Calculated properties

Within PW91, the (110) surface of chalcopyrite CdGeAs2 in I-42d (4.3 Å film) is found to have an electron affinity of 4.3 eV.
Within PBEsol, a (11-20) slab of ordered Cd₀.₅Hg₀.₅Te in P3m1 (9.2 Å thin film) is found to have an electron affinity of 4.1 eV.
Within r²SCAN, an atomically thin sheet of ordered W₀.₅Mo₀.₅Te₂ in Cm (1 layer thick) is found to have an electron affinity of 3.8 eV.
An atomically thin sheet of ordered Hf₀.₅Zr₀.₅S₂ in C2/m (1 layer thick) was studied in rev-vdW-DF2, where its electron affinity equals 5.4 eV.
Within PBEsol, a (100) slab of antiferrodistortive STO (11.0 Å thin film) is found to have an electron affinity of 3.8 eV. In the lab, SrTiO3 (perovskite, Pm-3m) shows an electron affinity of 4.1 eV.
An atomically thin sheet of GaS (gallium(II) sulfide) was studied in LDA, where its electron affinity equals 3.8 eV.
Within optB86b-vdW, an atomically thin sheet of rhombohedral boron nitride (4 ML) (remark: doubtful) is found to have an electron affinity of 1.6 eV. Measurements on BN (cubic, F-43m) find an electron affinity of -0.3 eV.
A (110) slab of CaSO₄ (calcium sulfate) in F-43m (6.0 Å thin film) was studied in r²SCAN, where its electron affinity equals 1.9 eV.
Within LDA, a (10-10) slab of PbS (lead(II) sulfide) in P6₃mc (7.1 Å thin film) is found to have an electron affinity of 4.5 eV. Experimentally, PbS (Fm-3m) has an electron affinity of 4.6 eV (300 K).
A (100) slab of ordered In₀.₅Ga₀.₅N in Pmn2₁ (5.1 Å thin film) was studied in HSE06@PBE, where its electron affinity equals 4.7 eV.
Within HSE06@PBE, an atomically thin sheet of SnO (tin monoxide) in Pmn2₁ (1 layer thick) is found to have an electron affinity of 2.7 eV. Measurements on SnO (P4/nmm) find an electron affinity of 3.8 eV (printed film about 4 nm thick, UPS).
Within LAK, an atomically thin sheet of Sc₂BiSbSe₄Te₂ in Cm (1 layer thick) (remark: doubtful) is found to have an electron affinity of 2.9 eV.
Within PBE+D3(BJ), a sheet of WMo2Se6 in Cm (2 layers) (remark: doubtful) is found to have an electron affinity of 3.9 eV.
A sheet of PbSe in Cmcm (3 layers) was studied in PBE, where its electron affinity equals 3.3 eV. Measurements on PbSe (Fm-3m) find an electron affinity of 4.2 eV.
Within PBEsol, a (100) slab of ordered AlP₀.₂As₀.₈ in I-4 (13.4 Å thin film) is found to have an electron affinity of 4.5 eV.
An atomically thin sheet of ordered Sn₀.₅Ge₀.₅Se in P2₁/m (4 ML) was studied in rev-vdW-DF2, where its electron affinity equals 4.2 eV.
Within PBE, a (0001) slab of 4H-germanium (13.3-Å-thick slab passivated with hydrogen) is found to have an electron affinity of 4.3 eV.
Within PBE, a (11-20) slab of Y₃AlN₄ in R-3m (8.3 Å thin film) is found to have an electron affinity of 2.4 eV.
A (110) slab of 3C-silicon carbide (13.9-Å-thick slab passivated with hydrogen) was studied in PBE, where its electron affinity equals 3.3 eV.
A (100) slab of Mg₂SnSiN₄ in I-4 (4.7 Å thin film) was studied in HSE06@PBE, where its electron affinity equals 3.5 eV.
A (001) thin film of ordered Mg₀.₅Zn₀.₅O (thickness ≈ 9 Å, indexed as {100} in the underlying cubic cell, Sn substituted for the outermost Zn) was studied in HSE06@PBE, where its electron affinity equals 2.5 eV.
A (11-20) slab of ordered In₀.₅Ga₀.₅Te in R-3m (4.2 Å thin film) was studied in PBE, where its electron affinity equals 4.7 eV.
A (11-20) thin film of BeSiP₂ (thickness t ≈ 11 Å (ordered-cell indices)) was studied in optB88-vdW, where its electron affinity equals 5.2 eV.
Within rev-vdW-DF2, an atomically thin sheet of alpha-germanium selenide (2 ML) is found to have an electron affinity of 3.7 eV. In experiments on GeSe (Pnma), the electron affinity is 4.27 eV (ionisation energy less the band gap).
A (110) slab of AlSb (aluminum antimonide) (4.4 Å thin film) was studied in PBEsol, where its electron affinity equals 3.8 eV. In the lab, it shows an electron affinity of 3.65 eV (single crystal, (110) face, photoelectric threshold minus gap).
A (010) slab of Ga₂Al₃P₃As₂ in Cm (3.9 Å thin film) was studied in PBE, where its electron affinity equals 3.6 eV.
Within PBEsol, a sheet of SnAsSe3 is found to have an electron affinity of 4.5 eV.
Within PBEsol+D3(BJ), an atomically thin sheet of ordered In₀.₅Ga₀.₅Se in P-3m1 (4 ML) is found to have an electron affinity of 4.8 eV.
Within TPSS, a (001) slab of moganite (silica) (13.7 Å thin film) is found to have an electron affinity of 4.5 eV. Experimentally, SiO2 (phase not stated) has an electron affinity of 0.9 eV.
A (110) slab of half-Heusler HfNiSi (8.1 Å thin film) was studied in PBE, where its electron affinity equals 3.9 eV.
A (10-10) slab of AlN (aluminum nitride) (10.8 Å thin film) was studied in PBE, where its electron affinity equals 3.0 eV. In the lab, AlN (wurtzite, P63mc) shows an electron affinity of 1.9 eV (298 K).
Within PBEsol, a (100) thin film of ZnO (zinc oxide) (thickness of about 11 Å, with substitution of the outermost Zn by Cd) is found to have an electron affinity of 4.9 eV.